First-principles data

crystal; symmetry; case; functional; volume [Å³ per atom]; measured
cubic hafnium oxide; -; -; PBEsol; 10.7; volume = 11.15 Å³/atom (diffraction)
SnGe3O8; C2; -; SevenNet-0 (machine-learned potential); 16.6; -
HfPtS4; P2/m; +2% uniaxial strain along [100]; PBE+D3(BJ); 20.1; -
yttrium indium gallium oxide Y2InGaO6; No. 146; at 16 GPa; LAK; 12.1; -
Cl3 P1 Sc2; No. 123; -; PET-MAD-S 1.6 (machine-learned potential); 22.9; -
F3 La2 Lu2 N3; No. 6; +2% biaxial strain in the (001) plane; MACE-MPA-0 (machine-learned potential); 16.4; -
magnesium zinc oxide MgZnO2; No. 26; -; PET-OMat-S (machine-learned potential); 12.3; -
As2 Co1 Mn1 Sb2; No. 6; at 8 GPa; PET-OMat-S (machine-learned potential); 17.0; -
ruthenium tantalum oxide RuTa3O8; No. 8; at 6 GPa; r2SCAN; 12.6; -
Ge1 Si1 Ti2; No. 47; -0.5% biaxial strain in the (001) plane; r2SCAN; 15.3; -
Ti5NbN6; C2/m; -; CHGNet 0.3.0 (machine-learned potential); 9.8; -
Ge2 Sb2 Se5; No. 8; -; r2SCAN; 26.7; -